Crystal; Symmetry; System; measured; Method; Remark; Result
Mg3Ge2O5(OH)4; P31m; -; -; r²SCAN+rVV10; -; V/N 10.4 A^3/atom
(21-31) ThNi2Ir3 surface; P6/mmm; no spin; -; r²SCAN; -; E_surf 2.40 J m⁻²
HgF2; Fm-3m; -; volume = 14.17 Å³/atom (diffraction); r²SCAN; -; V/N 14.2 A^3/atom
NaYZr2N4; R-3m; -; -; PBEsol; -; V/N 13.1 A^3/atom
B20 NiSi; P213; -; NiSi (Pnma): volume = 12.10 Å³/atom (diffraction); r²SCAN; -; V/N 11.1 A^3/atom
(151) NdPbGe surface; Cmcm; -; -; r²SCAN; perhaps lowered by a distortion; E_surf 0.63 J m⁻²
SnGeO4; I41md; -; -; r²SCAN; -; compression modulus 218 GPa
Fe2Co3Ga; P-3m1; elements: metals; -; r²SCAN; -; energy cost of the most favourable interchange of two atoms of different species 0.21 eV
Sr17Ti14O45; Amm2; -; -; r²SCAN+U; -; calculated VBM–CBM gap 2.31 eV
BaCu10MnSb4S13; Fmm2; -; -; r²SCAN; -; "mass density 4.89 g/cm^3; signed distance to the hull of all other phases (positive above) 70 meV atom⁻¹; energy of cohesion 3.66 eV/atom"
Li16Zn8Al16Se37S2; P1; neutral zinc monovacancy (V_Zn), Zn-rich; -; r²SCAN+rVV10; -; ΔEf 0.13 eV
ZnSi2O5; P2/c; -; -; r²SCAN+rVV10; -; net magnetization 0.00 μ_B/atom
Tc2AlSi; Fm-3m; -; -; r²SCAN; -; compression modulus 242 GPa
Cs2TlBiSe3; P-1; -; -; r²SCAN+rVV10; -; compression modulus 12 GPa
B2S3; P-6c2; -; B2S3 (amorphous): density = 1.55 g/cm³ (298 K); vdW-DF3-opt2; -; "mass density 2.14 g/cm^3; signed distance to the hull of all other phases (positive above) 86 meV atom⁻¹"
ZnB2O4; R-3; -; -; HSE06; -; calculated min. direct gap 7.22 eV
Ti3H; R3m; -; -; r²SCAN; -; compression modulus 122 GPa
YAP (YAlO3); -; -; -; r²SCAN; -; "Wulff-averaged surface energy 1.70 J m⁻²; percentage of total facet area from the dominant form in the equilibrium morphology 52 %; equilibrium morphology flatness 1.02; elongation of the crystal's equilibrium form 1.06; equilibrium morphology sphericity 0.94; formation energy of a 5 nm nanoparticle -3.500 eV/atom"
Y3C4I2; C2/m; -; -; rev-vdW-DF2; -; enthalpy of formation -0.71 eV/atom
Mg17Zn12; I-43m; -; -; r²SCAN; -; enthalpy of formation -0.07 eV/atom
Ti3Ru5B2; P4/mbm; neutral titanium monovacancy (V_Ti), Ti-rich; -; r²SCAN; -; ΔEf 4.20 eV
TaW2Au; P4/nmm; -; -; r²SCAN; -; "mass density 18.61 g/cm^3; energy of cohesion 6.86 eV/atom; electronic density of states at the Fermi level N(EF) 0.647 per eV per atom"
Hf2Si2SbSe; P4/nmm; -; -; r²SCAN; -; calculated VBM–CBM gap 0.00 eV
W5ReSi12; Cmme; -; -; r²SCAN; -; V/N 13.3 A^3/atom